Crystal & Space group & System & Theory & Remark & Result \\
\hline
(001) orthorhombic FeLaO3 surface & No. 62 & - & r2SCAN+U+rVV10 & - & surface energy per unit area 1.50 J m-2 \\
NiSr2O4 & No. 64 & - & DFT-r2SCAN & - & volume per atom 12.6 Å³/atom \\
Bi3Sn6Cu7 & No. 166 & - & DFT-r2SCAN & - & volume per atom 20.8 Å³/atom \\
Sc5O6 & No. 12 & - & DFT-r2SCAN & - & elongation of the crystal's equilibrium form 1.05; particle flatness (Wulff model) 1; percentage of total facet area from the dominant form in the equilibrium morphology 43 %; mean specific surface energy of the Wulff polyhedron 1.24 J m-2; energy of formation of a 5 nm nanocrystal -3.308 eV/atom; Wadell sphericity of the Wulff polyhedron 0.91 \\
(410) PdY surface & No. 62 & - & DFT-r2SCAN & - & vacuum work function 3.36 eV \\
BaSrGaTaO6 & F-43m & (210) surface & DFT-r2SCAN & - & surface energy per unit area 1.38 J m-2 \\
Al2MgTe4 & No. 33 & - & r2SCAN+rVV10 & - & mass density 4.31 g/cc; signed distance to the hull of all other phases (positive above) 11 meV per atom; crystal binding energy relative to isolated atoms 3.44 eV/atom \\
ZnLi2F4 & No. 148 & - & a hybrid's calculation of manganese's light (HSE06 ΔSCF on r2SCAN+U's structure, scaled to measurement) & - & Mn²⁺ emission energy 1.94 eV \\
RuCo2SmB2 & No. 65 & - & DFT-r2SCAN & - & mass density 9.18 g/cc; Fermi-level density of states 0.49 per eV per atom \\
(201) ordered ScTe0.75Se0.25 surface & No. 65 & - & DFT-r2SCAN & - & vacuum work function 3.05 eV \\
(011) Bi2NiLa5 surface & No. 62 & - & DFT-r2SCAN & - & surface energy per unit area 0.67 J m-2 \\
Sn2ZnMgAs4 & No. 82 & Se replacing As & a hydrogen-like model (on r2SCAN+rVV10's band mass) & a hydrogen-like estimate & ionisation energy of the defect's deepest level with respect to the closer band edge 0.01 eV; dopant donor level below the CBM 0.01 eV \\
Na3SbS4 & C2 & - & DFT (LDA) & - & formation energy per atom -0.75 eV/atom \\
Ir2La2CsSi8 & No. 65 & - & DFT-r2SCAN & - & magnetization M 0.00 Bohr magnetons per atom \\
(21-30) Zr2Cu3NaO6 surface & No. 193 & - & DFT-r2SCAN & may be polar & surface energy per unit area 1.04 J m-2 \\
Ag7Se4O16 & No. 5 & - & DFT-r2SCAN & - & volume per atom 14.9 Å³/atom \\